With rVV10, we obtain for Sn₃Ge₂ (space group R3̄m) a calculated E_gap of 0.00 eV.
Calculations on SnSi₂ (space group I4̄m2) with HSE06@PBE yield a calculated E_gap of 0.77 eV.
Calculations on TaNbC₂ (space group P6̄) ((0001) in-plane biaxial strain of -2.4%) with LAK yield a calculated E_gap of 0.00 eV.
With PBE, we obtain for SnSiO4 (space group F222) a calculated E_gap of 2.51 eV.
Calculations on WMoS₄ (space group P6̄m2) with GW (G₀W₀@LDA) yield a calculated E_gap of 1.28 eV. Experiment gives WMoS4 (alloy, P63/mmc) a band gap of 1.4 eV (photoluminescence at ambient conditions).
With HSE06, we obtain for carbon dioxide (space group Fd3̄m) a calculated E_gap of 6.00 eV.
With r2SCAN, we obtain for aluminum nitride (cell parameters taken from NbN) a calculated E_gap of 2.55 eV. Experiment gives unstrained AlN (phase not stated) a band gap of 6.2 eV (extrapolated to 0 K, Varshni fit).
Calculations on rutile-type zirconia (space group P4₂/mnm) (biaxially strained by +3.6% in the (001) plane, cell otherwise fixed) with PBE yield a calculated E_gap of 3.24 eV. Experiment gives ZrO2 (phase not stated) a band gap of 5.8 eV (gate oxide).
Calculations on In₃V₃N₈ (space group Pm) (biaxially strained by +3.6% in the (001) plane, cell otherwise fixed) with PBE yield a calculated E_gap of 1.14 eV.
Calculations on LaSc₂AlN₄ (space group P2/m) (cell parameters taken from YSc₂AlN₄) with r2SCAN0 yield a calculated E_gap of 1.99 eV.
Calculations on In₃GaTeSe₃ (space group P3m1) ([112̄0] axis strained uniaxially by -1%) with PBE0 yield a calculated E_gap of 1.72 eV.
With WC, we obtain for Ta2Co12P7 (space group P-6) a calculated E_gap of 0.00 eV.
With GW (G₀W₀@PBE), we obtain for MgO (space group Fm-3m) (at 6 GPa) a calculated E_gap of 7.75 eV. Experimentally, MgO (rock salt, Fm-3m) at ambient pressure has a band gap of 7.7 eV.
Calculations on Sc3InN4 (space group R-3m) (+2.4% uniaxial strain along [0001], other dimensions held) with WC yield a calculated E_gap of 0.51 eV.
With HSE06, we obtain for PbHfTa₂Se₈ (space group Cm) (cell parameters taken from PbTiTa₂Se₈) (remark: doubtful: the step to a band edge, which was taken from another method's bands, may not hold here) a calculated E_gap of 0.35 eV.
With vdW-DF-C09, we obtain for a sheet of germanium monosulfide (cell parameters taken from GeSe) a calculated E_gap of 1.67 eV.
With r2SCAN, we obtain for cubic LaAlO3 (space group Pm-3m) (+3.38% shear strain between [001] and [110]) a calculated E_gap of 3.89 eV. Measurements on unstrained LaAlO3 (perovskite, R-3c) find a band gap of 5.6 eV.
With PBEsol, we obtain for silica (space group C2/c) ((001) in-plane biaxial strain of -1.5%) a calculated E_gap of 6.09 eV. In the lab, unstrained SiO2 (phase not stated) shows a band gap of 9.0 eV (300 K).
Calculations on MgPbS₂ (space group P4/mmm) with revPBE+D3(BJ) yield a calculated E_gap of 0.00 eV.
Calculations on GeSi₃O₈ (space group P2/m) with GW (G₀W₀@PBE) yield a calculated E_gap of 6.55 eV.
With HSE06@PBE, we obtain for Sn2GeSi3N8 (space group Pm) (-0.5% biaxial strain in the (001) plane) a calculated E_gap of 3.42 eV.
Calculations on Li4GaBSb2 (space group R-3m) (at 1.5 GPa) with PBEsol yield a calculated E_gap of 0.00 eV.
Calculations on CoNi₂Cu (space group C2/m) ((001) in-plane biaxial strain of -2%) with PBEsol yield a calculated E_gap of 0.00 eV.
Calculations on barium metaplumbate (space group Imma) ((001) in-plane biaxial strain of +1.6%) with HSE06@PBE (remark: doubtful: the step to a band edge, which was taken from another method's bands, may not hold here) yield a calculated E_gap of 0.35 eV.